Calculated properties

1. AlN3SiZn in P21, no. 4: PET-MAD-S 1.6 (machine-learned potential) G_Hill 121.8 GPa, VRH Young's modulus 302.7 GPa, Poisson's ratio (Voigt–Reuss–Hill average) 0.243, aggregate compressional wave velocity VP 9.084 km/s, S-wave velocity of the polycrystalline material 5.295 km/s, Debye temperature (elastic) 802.4 K
2. Hg2ZnSe2Te in I-4m2: LDA G_Hill 17.23 GPa, VRH Young's modulus 46.98 GPa, elastic stiffness c11 86.56 GPa, elastic stiffness c12 35.92 GPa, elastic stiffness c13 50.21 GPa, elastic stiffness c33 70.17 GPa
3. ZnTiO3 in Cmc21: rigid-ion Morse (force field) (remark: doubtful: it relaxed to a cell whose proportions differ from the given one's by over 8%) G_Hill 86.04 GPa, VRH Young's modulus 222.7 GPa, Poisson's ratio (Voigt–Reuss–Hill average) 0.294, aggregate compressional wave velocity VP 7.528 km/s, S-wave velocity of the polycrystalline material 4.067 km/s, Debye temperature (elastic) 621.2 K
4. BiOSe in I4/mmm, no. 139: PBEsol G_Hill 19.99 GPa, VRH Young's modulus 55.24 GPa, elastic stiffness c11 132.4 GPa, elastic stiffness c12 78.79 GPa, elastic stiffness c13 43.71 GPa
5. I4OW in I4/m, no. 87: vdW-DF-cx G_Hill 22.72 GPa, VRH Young's modulus 57.10 GPa, Poisson's ratio (Voigt–Reuss–Hill average) 0.257
6. GeO3Sn in R-3, no. 148: PBEsol G_Hill 16.21 GPa, VRH Young's modulus 41.90 GPa, elastic stiffness c11 157.3 GPa, elastic stiffness c12 54.09 GPa, elastic stiffness c13 8.62 GPa
7. S3Sn5Te2 in C2/m, no. 12: PBEsol G_Hill 27.54 GPa, VRH Young's modulus 70.03 GPa, Poisson's ratio (Voigt–Reuss–Hill average) 0.272, aggregate compressional wave velocity VP 3.846 km/s, S-wave velocity of the polycrystalline material 2.154 km/s, Debye temperature (elastic) 239.6 K
8. Hf3N6V2Zr in P-6m2, no. 187: MACE-MPA-0 (machine-learned potential) G_Hill 129.0 GPa, VRH Young's modulus 326.9 GPa, elastic stiffness c11 418.4 GPa, elastic stiffness c12 137.3 GPa, elastic stiffness c13 129.5 GPa, elastic stiffness c33 480.2 GPa
9. BiGaSe in P21/m, no. 11: rVV10 G_Hill 9.91 GPa, VRH Young's modulus 25.70 GPa, Poisson's ratio (Voigt–Reuss–Hill average) 0.296
10. CaNiZn in Imma, no. 74: PET-OMat-S (machine-learned potential) G_Hill 26.59 GPa, VRH Young's modulus 70.14 GPa, Poisson's ratio (Voigt–Reuss–Hill average) 0.319, aggregate compressional wave velocity VP 4.408 km/s, S-wave velocity of the polycrystalline material 2.272 km/s, Debye temperature (elastic) 291.0 K
11. Au2AgZn in P4/mmm: PET-OMAD-S (machine-learned potential) G_Hill 26.08 GPa, VRH Young's modulus 73.41 GPa, elastic stiffness c11 150.3 GPa, elastic stiffness c12 120.3 GPa, elastic stiffness c13 124.9 GPa, elastic stiffness c33 149.1 GPa
12. Cl2HK3 in P-3m1, no. 164: PET-MAD-S 1.6+D3(BJ) (machine-learned potential) G_Hill 10.87 GPa, VRH Young's modulus 27.00 GPa, elastic stiffness c11 30.22 GPa, elastic stiffness c12 9.40 GPa, elastic stiffness c13 12.82 GPa, elastic stiffness c33 26.82 GPa
13. InTa3 in Pm-3n, no. 223: MACE-MPA-0 (machine-learned potential) G_Hill 33.75 GPa, VRH Young's modulus 92.55 GPa, elastic stiffness c11 195.4 GPa, elastic stiffness c12 81.60 GPa, elastic stiffness c44 23.45 GPa, Poisson's ratio (Voigt–Reuss–Hill average) 0.371
14. La2Rh4CoNiB2 in I4/mmm: SevenNet-l3i5 (machine-learned potential) G_Hill 33.33 GPa, VRH Young's modulus 93.05 GPa, elastic stiffness c11 180.0 GPa, elastic stiffness c12 142.5 GPa, elastic stiffness c13 115.0 GPa, elastic stiffness c33 240.5 GPa
15. CdCsP in P63/mmc, no. 194: PET-OMat-S (machine-learned potential) G_Hill 17.87 GPa, VRH Young's modulus 43.14 GPa, elastic stiffness c11 68.66 GPa, elastic stiffness c12 19.26 GPa, elastic stiffness c13 5.71 GPa, elastic stiffness c33 36.92 GPa
16. At3BrHg2 in Cm, no. 8: PET-MAD-S 1.6+D3(BJ) (machine-learned potential) G_Hill 4.46 GPa, VRH Young's modulus 11.28 GPa, maximum phonon frequency at Γ (simulation cell) 208.5 cm-1, HgAt2–HgBr2 mixing energy (Cmc21 endmembers as reference) 13.62 meV/atom, Poisson's ratio (Voigt–Reuss–Hill average) 0.265, aggregate compressional wave velocity VP 1.349 km/s
17. Nb7Pt in P4/mmm, no. 123: MACE-MPA-0 (machine-learned potential) G_Hill 48.73 GPa, VRH Young's modulus 135.3 GPa, elastic stiffness c11 308.3 GPa, elastic stiffness c12 148.5 GPa, elastic stiffness c13 151.6 GPa, elastic stiffness c33 292.9 GPa
18. In3PSb2 in P3m1, no. 156: PET-OMat-S+D3(BJ) (machine-learned potential) G_Hill 17.37 GPa, VRH Young's modulus 46.10 GPa, elastic stiffness c11 67.80 GPa, elastic stiffness c12 35.36 GPa, elastic stiffness c13 27.07 GPa, elastic stiffness c33 84.86 GPa
19. Li2SrTe2 in I4/mmm, no. 139: PET-OMAD-S (machine-learned potential) G_Hill 13.21 GPa, VRH Young's modulus 34.89 GPa, elastic stiffness c11 68.08 GPa, elastic stiffness c12 10.94 GPa, elastic stiffness c13 16.62 GPa, elastic stiffness c33 68.46 GPa
20. CdHg2S5Zn2 in R3m, no. 160: PET-MAD-S 1.6 (machine-learned potential) G_Hill 18.77 GPa, VRH Young's modulus 51.15 GPa, elastic stiffness c11 83.32 GPa, elastic stiffness c12 49.40 GPa, elastic stiffness c13 45.71 GPa, elastic stiffness c33 114.6 GPa
21. Nb2V2Au3 in P3m1: PET-OMat-S (machine-learned potential) (remark: not the ground state) G_Hill 54.47 GPa, VRH Young's modulus 146.2 GPa, maximum phonon frequency at Γ (simulation cell) 279.4 cm-1, Poisson's ratio (Voigt–Reuss–Hill average) 0.342, aggregate compressional wave velocity VP 4.336 km/s, S-wave velocity of the polycrystalline material 2.125 km/s
22. BaO6SeSrZn in F-43m, no. 216: MACE-MPA-0+D3(BJ) (machine-learned potential) G_Hill 66.99 GPa, VRH Young's modulus 171.9 GPa, maximum phonon frequency at Γ (simulation cell) 621.1 cm-1, Poisson's ratio (Voigt–Reuss–Hill average) 0.283, aggregate compressional wave velocity VP 5.983 km/s, S-wave velocity of the polycrystalline material 3.291 km/s
23. IrSr2 in Fm-3m, no. 225: PET-OMAD-S (machine-learned potential) G_Hill 18.95 GPa, VRH Young's modulus 49.62 GPa, elastic stiffness c11 93.24 GPa, elastic stiffness c12 18.41 GPa, elastic stiffness c44 11.57 GPa, Poisson's ratio (Voigt–Reuss–Hill average) 0.309
24. CdSe3TeZn3 in P3m1, no. 156: Stillinger-Weber (force field) G_Hill 28.40 GPa, VRH Young's modulus 74.67 GPa, elastic stiffness c11 121.2 GPa, elastic stiffness c12 55.38 GPa, elastic stiffness c13 40.94 GPa, elastic stiffness c33 95.02 GPa
25. LaYFe2Ge2Si4 in Amm2: SevenNet-l3i5 (machine-learned potential) G_Hill 33.56 GPa, VRH Young's modulus 91.72 GPa, Poisson's ratio (Voigt–Reuss–Hill average) 0.366, aggregate compressional wave velocity VP 5.235 km/s, S-wave velocity of the polycrystalline material 2.403 km/s, Debye temperature (elastic) 313.2 K
26. N2OTi2 in I4/mmm, no. 139: PBEsol G_Hill 44.15 GPa, VRH Young's modulus 122.4 GPa, elastic stiffness c11 221.9 GPa, elastic stiffness c12 185.3 GPa, elastic stiffness c13 137.2 GPa
27. C3Ta4Ti2 in P3m1, no. 156: PET-OMAD-S (machine-learned potential) G_Hill 101.1 GPa, VRH Young's modulus 258.8 GPa, elastic stiffness c11 393.5 GPa, elastic stiffness c12 97.34 GPa, elastic stiffness c13 107.8 GPa, elastic stiffness c33 353.4 GPa
28. Mg4S2SeTe in Pm: PET-OMat-S (machine-learned potential) G_Hill 15.79 GPa, VRH Young's modulus 42.39 GPa, maximum phonon frequency at Γ (simulation cell) 340.2 cm-1, Poisson's ratio (Voigt–Reuss–Hill average) 0.342, aggregate compressional wave velocity VP 4.783 km/s, S-wave velocity of the polycrystalline material 2.342 km/s
29. BiCu4In4Sb3 in P-43m, no. 215: MACE-MPA-0 (machine-learned potential) G_Hill 10.13 GPa, VRH Young's modulus 28.74 GPa, elastic stiffness c11 87.08 GPa, elastic stiffness c12 44.30 GPa, elastic stiffness c44 5.82 GPa, Poisson's ratio (Voigt–Reuss–Hill average) 0.418
30. IrNaSe2 in R-3m, no. 166: PET-OMAD-S (machine-learned potential) G_Hill 27.84 GPa, VRH Young's modulus 71.66 GPa, elastic stiffness c11 140.5 GPa, elastic stiffness c12 49.18 GPa, elastic stiffness c13 33.17 GPa, elastic stiffness c33 54.65 GPa
31. Ga2In2STe3 in P3m1, no. 156: PET-OMAD-S+D3(BJ) (machine-learned potential) G_Hill 18.03 GPa, VRH Young's modulus 46.05 GPa, elastic stiffness c11 68.70 GPa, elastic stiffness c12 23.82 GPa, elastic stiffness c13 17.20 GPa, elastic stiffness c33 57.84 GPa
32. rock-salt NaBr in Fm-3m: LDA G_Hill 14.24 GPa, VRH Young's modulus 36.22 GPa, elastic stiffness c11 57.37 GPa, elastic stiffness c12 11.05 GPa, elastic stiffness c44 10.17 GPa; vs measured: shear modulus 11.6 GPa, Young's modulus 29 GPa, C11 38.7 GPa (rock-salt, single crystal, 293 K), C12 9.86 GPa (NaCl type, single crystal, 4.2 K), C44 9.7 GPa (rock-salt, single crystal, 293 K)